Calculated properties

Calculations on potassium lithium niobium oxide (KLiNb2O6) in C2, No. 5 with r2SCAN yield a shortest distance from Nb to its first shell of neighbours of 1.935 Å and a longest distance from Nb to its first shell of neighbours of 2.070 Å. With r2SCAN+rVV10, we obtain for B2O3 in R-3c a volume of 10 Å³ per atom. In experiments on B2O3 (P3121), the volume is 9.05 Å³/atom (diffraction). Calculations on zirconium vanadium nitride (ZrVN2) in P-3m1, No. 164 (-1.5% isotropic strain within the (0001) plane) with SevenNet-l3i5 (machine-learned potential) yield a volume of 11 Å³ per atom. Calculations on Ga4PN3 in P-43m, No. 215 (-1% isotropic strain within the (111) plane) with PBEsol yield a lattice constant a of 4.719 Å, a density of 5.562 g/cm³, a mean distance to the nearest neighbour of 2.018 Å, a shortest distance from Ga to its first shell of neighbours of 1.989 Å, a longest distance from Ga to its first shell of neighbours of 2.211 Å and a strain normal to the (111) plane of 0.529 %.